Computed values

rhombohedral Sr4P2BrI [R-3m] by GGA-PBEsol => θ_D^el 231.8 K
Be5Pt [F-43m], -1.2% biaxial strain in the (001) plane by PET-OMat-S (machine-learned potential) => volume 8.7 A^3/atom
monoclinic intermetallic Mg3Cu6Al2Ga [C2/m] by GGA-PBEsol => Ga–neighbour distance averaged over the 12 closest atoms 2.723 Å, Al–neighbour distance averaged over the 12 closest atoms 2.734 Å
rhombohedral RbIrSe2 (rubidium iridium selenide) [R-3m] by DD-r2SCANH => theoretical minimum direct band gap 1.975 eV
monoclinic intermetallic NbAl2 [P2/m] by HSE03 => theoretical electronic band gap 0.00 eV
tetragonal intermetallic NiCo2Ga3 [P4/mmm] by r2SCAN meta-GGA => second-order elastic constant C33 210.0 GPa, second-order elastic constant C44 114.3 GPa, Poisson's ratio (Hill) 0.334, aggregate compressional wave velocity V_P 5.605 km s⁻¹, polycrystalline shear wave velocity 2.798 km s⁻¹, θ_D^el 412.1 K
La2CdO2 [Fmmm] by r2SCAN+rVV10 => density of states N(E) averaged over approximately E_F ± 0.4 eV 0.510 states/eV per atom
V4NiPd [Cmmm], -3% biaxial strain in the (001) plane by r2SCAN meta-GGA => density of states N(E) averaged over approximately E_F ± 0.2 eV 0.992 states/eV per atom, energy relative to the unstrained structure 10.52 meV per atom, direction-averaged in-plane stress σ_ip (positive for tension) -3.861 GPa
rhombohedral ZrSn3Se8 (zirconium tin selenide) [R-3m] by HSE06+D3(BJ) => theoretical electronic band gap 0.33 eV
LaYSe4 [C2/m] by PET-OMAD-S+D3(BJ) (machine-learned potential) => E_form -1.54 eV/atom
ZnSnBi2 [I-42d] by PET-OMat-S (machine-learned potential) (remark: without LO-TO splitting) => top zone-centre optical mode 160 cm^-1
rhombohedral BaLaNO [R3m] by r2SCAN meta-GGA => volume 19.9 A^3/atom
MgAg2SiSe4 [I-42m] by r2SCAN meta-GGA => E_form -0.58 eV/atom
monoclinic Ca3CoC4 (calcium cobalt carbide) [C2/m], under biaxial strain of -0.5% in the (100) plane by GGA-PBEsol (remark: doubtful: the cell may not be fully relaxed; without LO-TO splitting) => top zone-centre optical mode 1626 cm^-1
Cd3PBrI2 [Pm], +0.75% uniaxial strain along [010] by r2SCAN meta-GGA => energy relative to the unstrained structure 0.219 meV per atom, longitudinal stress in uniaxial tension (+) or compression (−) 0.258 GPa
orthorhombic Al5BiAs2Se3 [Pmm2] by SevenNet-l3i5 (machine-learned potential) => volume 26.9 A^3/atom
baddeleyite-type TaNO by HSE06 hybrid DFT => theoretical electronic band gap 3.10 eV; vs measured: band gap = 2.5 eV (approximate value)
rock-salt MgSe [Fm-3m], +3.6% uniaxial strain along [001], other dimensions held by r2SCAN meta-GGA => average nearest-neighbor distance ⟨d_NN⟩ 2.736 Å, minimum distance from Se to its nearest neighbors 2.736 Å, longest Se bond length in the first coordination shell 2.835 Å
monoclinic PbMg2SeTe2 [Cm] by MACE-MPA-0 (machine-learned potential) => E_form -0.76 eV/atom
cubic intermetallic MgScCu4 [F-43m], -2% strain applied along the [111] axis by r2SCAN meta-GGA => lowest optical-branch frequency at the BZ center (negative for an imaginary mode) 118.9 cm^-1
rhombohedral Ba2CaTa2O8 (barium calcium tantalum oxide) [R-3m] by GGA-PBEsol => highest Γ-point phonon frequency of the simulation cell 904.2 cm^-1
triclinic NaGaP2Se3S3 [P1] by PET-OMat-S+D3(BJ) (machine-learned potential) (remark: without LO-TO splitting) => top zone-centre optical mode 539 cm^-1
tetragonal intermetallic MgZrZn [P4/nmm], under biaxial strain of +3.6% in the (001) plane, other dimensions fixed by HSE06 hybrid DFT => theoretical electronic band gap 0.00 eV
tetragonal Na3SbSe4 (sodium selenoantimonate) [I-42m] by r2SCAN meta-GGA => volume 32.8 A^3/atom; vs measured: Na3SbSe4 (I-43m): volume = 26.38 Å³/atom (diffraction)
rhombohedral Be3ZnS3Te [R3m] by r2SCAN meta-GGA => conduction-band effective mass 0.35 m0
Tl2SrSnTe4 [I-42m] by GGA-PBEsol => E_form -0.57 eV/atom
LiScSn2O6 [R3] by ωB97X => theoretical electronic band gap 9.32 eV
cubic intermetallic Y2PtPd [Fm-3m] by WC => theoretical electronic band gap 0.00 eV
MgNiPtZn [F-43m], on the lattice of MgIrPtZn by HSE06 hybrid DFT (remark: doubtful: the cells may be in different spin or electronic states, so their differences needn't come from the stated change) => total magnetic moment per atom 0.15 μ_B/atom
orthorhombic intermetallic ZrRuNiZn [Pmmm] by GGA-PBEsol => density of states N(E) averaged over approximately E_F ± 0.2 eV 0.200 states/eV per atom, mean carrier speed at the Fermi energy 4.528 10⁵ m/s, isotropic shear modulus μ (Hill approximation) 74.52 GPa, VRH-averaged elastic modulus E 196.8 GPa, direction-averaged Drude plasma frequency 2.916 eV, direction-averaged ρλ 30.85 10⁻¹⁶ Ω m²
monoclinic Ga2Al4N3As3 [Cm], under uniaxial strain of +1.6% in the [100] direction, other dimensions fixed by GGA-PBEsol => average nearest-neighbor distance ⟨d_NN⟩ 2.089 Å, minimum distance from N to its nearest neighbors 1.882 Å, longest N bond length in the first coordination shell 2.093 Å
YCoH6 [R-3m] by GAM => directionally averaged hole effective mass (harmonic mean) 0.370 m0, isotropic shear modulus μ (Hill approximation) 42.29 GPa, VRH-averaged elastic modulus E 105.7 GPa, second-order elastic constant C11 155.7 GPa, second-order elastic constant C12 43.58 GPa